Simulation summary

| compound | symmetry | measured | functional | result |
|---|---|---|---|---|
| cubic Cs<sub>2</sub>I<sub>6</sub>LiY | Fm-3m | - | PET-OMAD-S (machine-learned potential) | ΔH<sub>f</sub> -1.60 eV per atom |
| hexagonal Co<sub>4</sub>PdPt<sub>3</sub> | P-6m2 | - | MACE-MPA-0 (machine-learned potential) | incompressibility 211 GPa |
| ZrS | P-62m | ZrS (P4/nmm): volume = 19.88 Å³/atom (diffraction) | MS0 | V/N 19.9 A^3/atom |
| cubic Se<sub>3</sub>Y<sub>2</sub> | Ia-3 | - | r²SCAN | reciprocal of the direction-averaged inverse hole effective mass 0.651 m_0 |